[rev-vdW-DF2] P (Immm, No. 71), 4 GPa: volume = 14.4 Å³/atom; vs expt.: P (Cmce) at ambient pressure: volume = 19.03 Å³/atom (293 K, diffraction)
[PBEsol] vanadium tantalum sulfide VTaS4 (P2/c, No. 13): volume = 17.4 Å³/atom
[PET-OMat-S (machine-learned potential)] Ba-Ag-Zn compound BaAgZn2 (R-3m, No. 166): volume = 26.3 Å³/atom
[r2SCAN] Li-Zr-Ir-Sn compound LiZrIrSn (P4/nmm, No. 129): volume = 17.8 Å³/atom
[r2SCAN] rubidium cobalt bismuth chloride RbCoBiCl6 (P312, No. 149), without spin polarization: volume = 30.6 Å³/atom
[r2SCAN] MgAg2SiTe4 (I-42m, No. 121): volume = 31.3 Å³/atom
[rigid-ion Morse (force field)] Li2BaSiO4 (I-42m), -1% biaxial strain in the (100) plane: volume = 12.2 Å³/atom; vs expt.: unstrained Li2BaSiO4 (P63cm): volume = 12.55 Å³/atom (298 K, diffraction)
[PBEsol] Fe-Co-Ni compound FeCoNi3 (R3m, No. 160), 16 GPa: volume = 9.9 Å³/atom
[r2SCAN] AgIn8 (I4/mmm): volume = 25.0 Å³/atom
[PBEsol] Pt-Ni-Ga compound PtNi2Ga (I-4m2, No. 119), 5 GPa: volume = 12.1 Å³/atom
[HSE06] BaSrGe4O6 (Amm2, No. 38): volume = 17.4 Å³/atom
[MACE-MPA-0 (machine-learned potential)] V2CrMo3Mn6 (I4mm), at 1.5 GPa: volume = 12.6 Å³/atom
[r2SCAN] LiNbO3-type ZnTiO3 (R3c): volume = 10.3 Å³/atom
[AM05] bct Sn (I4/mmm): volume = 26.1 Å³/atom; vs expt.: volume = 29.51 Å³/atom (diffraction)
[PBEsol] Nb-Co-Al compound NbCo3Al2 (P4/mmm, No. 123): volume = 12.0 Å³/atom
[r2SCAN] lanthanum scandium antimonide La5ScSb6 (C2/m, No. 12): volume = 33.7 Å³/atom
[r2SCAN] Sr2HgPAs (Cmc21, No. 36): volume = 28.0 Å³/atom
[r2SCAN] B2 PdAl (Pm-3m, No. 221), uniaxial strain ∥ [111]: +0.5%: volume = 14.2 Å³/atom
[optB86b-vdW] cubic perovskite SrNbO3 (Pm-3m), at 10 GPa: volume = 12.8 Å³/atom; vs expt.: SrNbO3 (Pnma) at ambient pressure: volume = 13.07 Å³/atom (diffraction)
[PBEsol] Ir-Al compound Ir7Al (I4/mmm, No. 139): volume = 14.0 Å³/atom
[GAM] Sn2Ge2SSe3 (I4/mmm, No. 139), 4 GPa: volume = 24.9 Å³/atom
[r²SCAN+rVV10] NbSnPtS6 (P3m1), at 2 GPa: volume = 19.6 Å³/atom
[PBEsol] barium bismuth selenide Ba2Bi2Se7 (Imma, No. 74): volume = 31.5 Å³/atom
[CHGNet 0.3.0 (machine-learned potential)] tungsten gallium carbide W3GaC2 (P63/mmc, No. 194), 8 GPa: volume = 12.1 Å³/atom